Q: What does MACE-MPA-0 (machine-learned potential) give for LaLuSc₂O₆ [P3̄m1, No. 164]?
A: The formation energy is -3.7 eV per atom.

Task: estimate the PET-OMat-S (machine-learned potential) result for LaSbN₂Cl₂ [Pmm2, No. 25] (remark: doubtful: it includes the strain energy of another functional's geometry).
Answer: formation energy -0.8 eV per atom

Q: What does DFT-LDA give for SnGePb₃ [Cm, No. 8] (remark: doubtful: it includes the strain energy of another functional's geometry)?
A: The formation energy is 0.2 eV per atom.

Q: What does MACE-MPA-0 (machine-learned potential) give for eta-MgZn₂?
A: The formation energy is -0.1 eV per atom.
In the lab, it shows a formation enthalpy of -32.7 kJ/mol (MgZn2 type (C14), 298 K).

Q: What does GGA-PBE give for PtAs2 [Pnnm]?
A: The formation energy is -0.5 eV per atom.
Experimentally, PtAs2 (Pa-3) has a formation enthalpy of -175.7 kJ/mol (powder, 298 K, torsion effusion decomposition pressures).

Q: What does PET-MAD-S 1.6 (machine-learned potential) give for Sc₃InN₄ [C2/m, No. 12] (ordered, space group C2/m, 42% unlike pairs)?
A: The formation energy is -1.6 eV per atom.

Q: What does MACE-MPA-0 (machine-learned potential) give for rutile TiO2 [P42/mnm]?
A: The formation energy is -3.2 eV per atom.
When it is measured, the formation enthalpy is -943.9 kJ/mol (298 K, CODATA review of thermochemical data).

Task: estimate the GGA-PBE result for Sc₂GeSnO₇ [Cm, No. 8].
Answer: formation energy -2.5 eV per atom

Task: estimate the MACE-MPA-0 (machine-learned potential) result for Ta₃W₂Ru₅ [P4/mmm, No. 123].
Answer: formation energy -0.1 eV per atom

Q: What does vdW-DF-cx give for RuNiGe₂ [Pmc2₁, No. 26] (remark: doubtful: it includes the strain energy of another functional's geometry)?
A: The formation energy is -0.2 eV per atom.

Task: estimate the GGA-PBE result for Pt₃Cd₃Al₂ [Pmm2, No. 25].
Answer: formation energy -0.4 eV per atom

Q: What does GGA-PBE give for Zn₆S₅Se [P3m1, No. 156] (remark: doubtful: it includes the strain energy of another functional's geometry)?
A: The formation energy is -0.7 eV per atom.